KBa2P5O15 (Pc): theory against experiment

### Volume
| source | value | notes |
|---|---|---|
| DFT (r2SCAN) | 14.91 Å³/atom | calculated |
| experiment | 14.83 Å³/atom | diffraction |